First-principles data

## Na2Ni3Fe2O10 [C2]
r²SCAN results
volume per atom: 11.6 Å³/atom

## Be1 Mg1 N3 V1 [Cc]
r²SCAN results
volume per atom: 10.3 Å³/atom

## As1 Cl6 Rb1 [R-3m]
r2SCAN+rVV10 results
volume per atom: 26.5 Å³/atom

## lutetium oxybromide [P4/nmm]
PBE results
volume per atom: 22.7 Å³/atom
expt.: volume = 19.73 Å³/atom (293 K, diffraction)

## Na2FeN2 [Ibam]
r²SCAN results
volume per atom: 12.9 Å³/atom

## calcium hafnium sulfide [Pnma]
r²SCAN results
volume per atom: 21.9 Å³/atom

## Cr1 Fe1 Na2 S4 [P2/m]
r²SCAN results
volume per atom: 18.1 Å³/atom

## H4P2O7 [P1], no spin
r2SCAN+rVV10 results
volume per atom: 12.4 Å³/atom

## H2 O2 Pd1 [P-3m1]
r2SCAN+rVV10 results
volume per atom: 8.8 Å³/atom

## Fe1 Li2 Si1 [F-43m]
r²SCAN results
volume per atom: 12.6 Å³/atom

## KNaCr2Te4 [Imma]
r²SCAN results
volume per atom: 27.6 Å³/atom

## Ca1 N4 Si2 Sr1 [I-4]
r²SCAN results
volume per atom: 12.6 Å³/atom

## B2 H1 N1 O2 [Cc]
HSE06 results
volume per atom: 6.4 Å³/atom

## Cr9 Pd1 Rb2 S16 [P1]
r²SCAN results
volume per atom: 19.0 Å³/atom

## Fe1 Gd2 Ir3 Si4 [P-4m2]
r²SCAN results
volume per atom: 16.2 Å³/atom

## Eu2GeS4 [P21]
PBE results
volume per atom: 24.9 Å³/atom
expt.: Eu2GeS4 (P21/m): volume = 24.56 Å³/atom (diffraction)

## Ca2 K1 O10 Ta3 [Amm2]
r²SCAN results
volume per atom: 14.3 Å³/atom

## Ag1 Ga1 Se4 Si1 [Pc]
r2SCAN+rVV10 results
volume per atom: 24.1 Å³/atom

## N4 Nb2 Sc1 Y1 [P-3m1]
r²SCAN results
volume per atom: 11.5 Å³/atom

## K1 Sb1 V1 [P4/nmm]
r²SCAN results
volume per atom: 29.6 Å³/atom

## In2 Pt1 Sr1 [Cmcm]
r²SCAN results
volume per atom: 24.6 Å³/atom

## Ag2SrO2 [I41/amd]
r²SCAN results
volume per atom: 16.7 Å³/atom

## cesium bismuth bromide [Cm]
r2SCAN+rVV10 results
volume per atom: 37.6 Å³/atom
expt.: Cs3Bi2Br9 (P-3m1): volume = 38.79 Å³/atom (diffraction)

## K3 O5 Ru1 [P6_3mc]
r²SCAN results
volume per atom: 18.6 Å³/atom